LDA gives TaCd₂N₃ (Cmc2₁, no. 36) a calculated E_gap of 1.25 eV.
r2SCAN predicts that SnCsClBr₂ (Amm2, no. 38) has a calculated E_gap of 0.42 eV. Experimentally, SnCsClBr2 (alloy, Pm-3m) has a band gap of 2.1 eV (diffuse reflectance).
HSE06 gives wurtzite-derived Mg₂PN₃ a calculated E_gap of 5.10 eV. Experimentally, it has a band gap of 5.3 eV (powder, N K-edge X-ray emission and absorption spectroscopy).
HSE03 gives ordered Mg₀.₇₅Zn₀.₂₅Se₀.₅S₀.₅ (Cmm2, no. 35) (1 + 1 superlattice) a calculated E_gap of 3.24 eV.
HSE06 gives BaRbP (F4̄3m, no. 216) a calculated E_gap of 1.59 eV.
MVS gives W₃NbTa₂ (R3̄m, no. 166) a calculated E_gap of 0.00 eV.
v2-sregTM gives CoNiAlSi2 (P2/m) (1 + 1 superlattice) a calculated E_gap of 0.00 eV.
LDA gives IrAgBa₂S₄ (C2/m, no. 12) (1 + 1 superlattice) a calculated E_gap of 0.00 eV.